In experiments on Na3YCl6 (P21/c), the volume is 25.23 Å³/atom (293 K, diffraction). According to PBE, cubic Na₃YCl₆ (sodium yttrium chloride) [Fm-3m] has a V/N of 29.7 Å³/atom. At the GFN1-xTB (tight binding) level, orthorhombic Ga₃AlN₄ [Pmc2₁] (+3% uniaxial strain parallel to [100]) shows a V/N of 13.0 Å³/atom. At the PBE level, WPdGe2 [P21] shows a V/N of 15.8 Å³/atom. According to PBEsol, monoclinic TaNb₃P₄ [C2] (+1% uniaxial strain parallel to [100]) has a V/N of 15.6 Å³/atom.